DFT (r2SCAN) predicts that substitutional manganese on the cobalt site (Mn_{Co}) in TaCoCuAl [F-43m, No. 216] (1-in-8 replacement) (remark: doubtful) has a substitutional energy of 0.6 eV.

hybrid DFT (HSE06) predicts that substitutional bismuth on the selenium site (Bi_{Se}) in a sheet of Mo2SSeTe2 (1-in-6 replacement) has a calculated largest gap near E_F of 0.858 eV, a net spin magnetic moment per cell of 1 μB and a highest spin magnetic moment among all atomic sites of 0.402 μB.

hybrid DFT (HSE06) gives 4H-silver(10-11) [P6_3/mmc, No. 194] (film 9.0 angstroms in thickness) a calculated band gap E_g of 0.0 eV. Experiment gives bulk Ag (Fm-3m) a band gap of 0 eV (a metal, no gap).

r2SCAN+D4 predicts that the neutral strontium self-interstitial (Sr_{i}) in RaSr3S4 [Cmmm, No. 65] (32-atom supercell, referenced to the pure elements) has a defect formation enthalpy ΔH_f of 4.1 eV.